Computed values

Compound & Symmetry & Case & Method & Remark & Result & experiment \\
\hline
TiFeIrAl & F-43m & - & PET-OMat-S (machine-learned potential) & - & B_0 204 GPa & - \\
MoPt2-type WPt2 & - & - & r2SCAN & - & a 2.774 Å; unit-cell edge length b 3.963 Å; lattice constant c 8.308 Å; ρ 20.87 g/cc; mean nearest-neighbour (NN) spacing 2.732 Å; average distance between W and its 12 nearest neighbours 2.777 Å & - \\
MoPt3 & Pm-3m & - & r2SCAN & doubtful: it includes the strain energy of another functional's geometry & ΔE_f -0.2 eV/atom & - \\
La2FeRuAl6 & P4/mmm & m/n superlattice, m = 1, n = 1 & PBEsol & - & ΔE_f -0.5 eV/atom & - \\
Zn2GaMg & C2/m & - & optB88-vdW & doubtful: it includes the strain energy of another functional's geometry & ΔE_f 0.0 eV/atom & - \\
B19 WIr & - & - & PET-OMat-S (machine-learned potential) & - & average volume per atom 15 Å^3/atom & volume = 14.78 Å³/atom (diffraction) \\
Ti2In2N & R-3m & - & PET-OMat-S (machine-learned potential) & - & arithmetic mean of the Voigt and Reuss shear moduli 50.06 GPa; Hill Young's modulus E_H 128.8 GPa; elastic stiffness coefficient c11 169.1 GPa; elastic stiffness coefficient c12 49.11 GPa; elastic stiffness coefficient c13 64.40 GPa; elastic stiffness coefficient c33 222.4 GPa & - \\
Sc2NiRuGa2 & Pmma & m/n superlattice, m = 1, n = 1 & LDA & - & calculated band gap E_g 0.0 eV & - \\
hcp Ni & - & - & vdW-DF & - & N(E) within ~0.4 eV of E_F 1.648 states/eV per atom; spin polarization near E_F -70.08 %; largest local magnetic moment (spin contribution) 0.613 Bohr magnetons & Ni (Fm-3m): ordered moment = 0.62 μB (for Ni, neutron scattering) \\
Li2Lu2Pd2SiGe & R3m & m/n superlattice, m = 1, n = 1 & PBEsol & - & B_0 107 GPa & - \\
CrMnAs2 & Pmn2_1 & - & HSE06 & doubtful: it relaxed to a cell whose proportions differ from the given one's by over 8% & magnetic moment 1.8 Bohr magnetons per atom & - \\
Mg4La6GaSn & Cmmm & m/n superlattice, m = 1, n = 1 & r2SCAN & - & average volume per atom 30 Å^3/atom & - \\
Ti2CuZn3 & R-3m & - & LDA & - & magnetic moment 0.4 Bohr magnetons per atom & - \\
VCr2 & Fd-3m & - & r2SCAN & - & ΔE_f 0.2 eV/atom & - \\
Rb2MnBr2Cl2 & I4/mmm & m/n superlattice, m = 1, n = 1 & LDA & not the ground state & magnetic moment 0.7 Bohr magnetons per atom & - \\
NbMoWAl & P4/mmm & m/n superlattice, m = 1, n = 1 & PBEsol & - & B_0 218 GPa & - \\
LaGaTe2 & Pmn2_1 & - & HSE06 & doubtful & refractive index at a wavelength of 589 nm 4.711 & - \\
V2CGe & P63/mmc & - & r2SCAN & - & N(E) within ~0.4 eV of E_F 0.612 states/eV per atom & - \\
Cr3Sn & Pm-3n & - & r2SCAN & - & ρ 8.475 g/cc; mean nearest-neighbour (NN) spacing 2.449 Å; a 4.757 Å; average distance between Cr and its 14 nearest neighbours 2.764 Å & - \\
MgO & Fm-3m & - & PBEsol & - & calculated band gap E_g 4.6 eV & band gap = 7.7 eV (rock salt) \\
YLuLa6O2 & P4/mmm & 1 + 1 superlattice & PBEsol & - & average volume per atom 26 Å^3/atom & - \\
In2SbAs & P4/mmm & m/n superlattice, m = 3, n = 3 & MACE-MPA-0 (machine-learned potential) & - & average volume per atom 26 Å^3/atom & - \\
SrNiPdGaSi & P4/nmm & m/n superlattice, m = 1, n = 1 & PBEsol & - & average volume per atom 18 Å^3/atom & - \\
Fe2Ni5Pd5 & Pmma & m/n superlattice, m = 2, n = 2 & PET-OMat-S (machine-learned potential) & - & arithmetic mean of the Voigt and Reuss shear moduli 70.65 GPa; Hill Young's modulus E_H 182.4 GPa; polycrystalline Poisson's ratio ν (Hill average) 0.291; polycrystalline longitudinal elastic wave velocity v_l 4.891 km/s; aggregate shear-wave velocity V_S 2.657 km/s; elastic-constant Debye temperature T_D 375.7 K & - \\